First-principles data

Crystal & Space group & Case & experiment & Theory & Remark & Result \\
\hline
Cd$_{3}$Zn$_{3}$SeTe$_{5}$ & P2/m & at p = 1.5 GPa & - & r2SCAN & - & longest distance from Zn to its first shell of neighbours 3.101 Å; change in volume -3.018 % \\
Fe$_{2}$InSi & P4/mmm & ISPIN = 1 & - & TM & - & density of states within about 0.4 eV of the Fermi level 1.134 states/eV per atom; energy relative to the ferromagnetic start 13.94 meV per Fe atom \\
Se$_{2}$F & C2/m & - & - & SevenNet-l3i5+D3(BJ) (machine-learned potential) & without LO-TO splitting & highest zone-center phonon 317 cm⁻¹ \\
ZrPdNiAl & P-6m2 & - & - & RPA@r2SCAN & - & formation energy -0.71 eV per atom \\
MnIrNiAl & Pmmm & - & - & rMS-RPBEl & - & magnetic moment 1.11 μB per atom \\
Al$_{5}$Ga$_{3}$P$_{6}$Sb$_{2}$ & Cm & - & - & PET-OMAD-S (machine-learned potential) & - & bulk modulus 70 GPa \\
Ba2YNbO6 & Fm-3m & +1% uniaxial strain along [111] & unstrained Ba2YNbO6 (Fm-3m): volume 14.99 Å³/atom (diffraction) & MACE-MPA-0+D3(BJ) (machine-learned potential) & - & volume 15.5 Å³ per atom \\
Fr3KBr4 & Cmmm & - & - & HSE06 & - & longest distance from K to its first shell of neighbours 3.525 Å \\
AlGaTe$_{3}$ & Pmm2 & - & - & PET-OMAD-S (machine-learned potential) & - & lowest optical phonon at the zone centre (negative if imaginary) 29.63 cm⁻¹ \\
C$_{12}$H$_{10}$Cl$_{2}$HgN$_{2}$O$_{4}$ & P$\bar{1}$ & at p = 0.5 GPa & - & HSE06+D3(BJ) & doubtful & hole mass (harmonic mean over directions) 1.760 m_e \\
BaMg$_{2}$Au$_{2}$ & I4/mmm & - & - & r2SCAN & - & lattice constant a 4.461 Å; lattice constant c 12.66 Å; density 7.645 g/cm³; mean distance to the nearest neighbour 2.913 Å; shortest distance from Au to its first shell of neighbours 2.765 Å; longest distance from Au to its first shell of neighbours 3.060 Å \\
Pt$_{2}$Cu$_{2}$Al & R$\bar{3}$m & - & - & HISS & - & computed band gap 0.00 eV \\
gamma-tellurium(IV) oxide & P2$_{1}$2$_{1}$2$_{1}$ & +2% strain along the [001] axis, no transverse cell relaxation & - & PBEsol & - & electron effective mass 0.59 electron masses \\
CoNi$_{4}$Al$_{5}$ & P3m1 & - & - & r2SCAN & - & magnetic moment 0.21 μB per atom \\
CaO6I2 & C2/c & - & CaO6I2 (lautarite, P21/c): refractive index 1.84 (at 589 nm) & HSE06+BSE & - & binding energy of the lowest direct exciton 0.892 eV; energy of the lowest bright exciton 3.909 eV; refractive index at 589 nm with excitons 2.136 \\
TlH2N & P21/m & +1.5% biaxial strain in the (001) plane & - & r2SCAN+rVV10 & doubtful: a label or description may not fit the structure that was computed & computed band gap 1.00 eV \\